DFT results

When As substituting for S (site 3 of 7) in Sn4S7Se (P3m1) (1 in 21) is calculated with r2SCAN+D3(BJ), the computed largest spacing between adjacent energy levels near the Fermi level is 0.363 eV and the computed electronic gap between occupied and empty levels is 0.363 eV.
We ran r²SCAN on neutral V_Si in rhombohedral ZrGe3Si2N8 (R-3m, no. 166) (supercell size: 28 atoms) (remark: doubtful: the moment doesn't fit the electron count, so bands are partly filled on this k-mesh) and found that its total magnetization of the cell is 3.288 μB and its largest local spin magnetic moment μ_spin is 0.626 μB.
We ran HSE on M'-TaYO4 and found that its computed VBM–CBM gap is 5.60 eV. In experiments on it, the optical gap is 5.1 eV (at an unstated temperature, from absorption and luminescence, on a powder).
We ran r²SCAN on PtNiCu2 (Cm) (remark: doubtful) and found that its net magnetic moment μ is 0.16 μB per atom.
We ran vdW-DF-C09 on As_S in rhombohedral CdMgSSe (R3m, no. 160) (1 of 7 replaced) (remark: doubtful: it includes the strain energy of another functional's geometry) and found that its energy of substitution is 2.89 eV.
When cubic Fe(001) surface (Fm-3m, no. 225) (film thickness 7.3 Å) is calculated with GGA-PBEsol, the density of states N(E) averaged over approximately EF ± 0.2 eV is 1.411 states/eV per atom, the near-EF spin polarization is 2.56 % and the largest local spin magnetic moment μ_spin is 2.382 μB.
We ran HSEsol on a sheet of tetradymite-type Bi2Te2Se (R-3m, no. 166) (thickness 1 layer) and found that its VBM depth below vacuum is 5.89 eV.
We ran DFT-LDA on a neutral Ge vacancy in beta-Ge3N4 (P63/m) (28-atom cell, Ge-rich) (remark: doubtful: it includes the strain energy of another functional's geometry) and found that its E_f is 10.11 eV.
We ran MACE-MPA-0 (machine-learned potential) on neutral V_In in tetragonal ordered In0.5Al0.5Sb (P-4m2, no. 115) (relative to the pure elements, supercell of 32 atoms) and found that its E_f is 1.35 eV.
We ran r²SCAN on tetragonal Al2NiRu(110) surface (P4/mmm, no. 123) (film thickness 8.4 Å) and found that its surface energy σ is 2.14 J m⁻².
We ran BLYP on neutral V_Ta in cubic perovskite TaKO3 (relative to the pure elements, supercell of 35 atoms) (remark: doubtful: it includes the strain energy of another functional's geometry) and found that its E_f is 18.72 eV.
We ran PET-OMat-S (machine-learned potential) on rhombohedral GaInLi3(11-20) surface (R3m, no. 160) (film thickness 11.5 Å) and found that its surface energy σ is 0.64 J m⁻².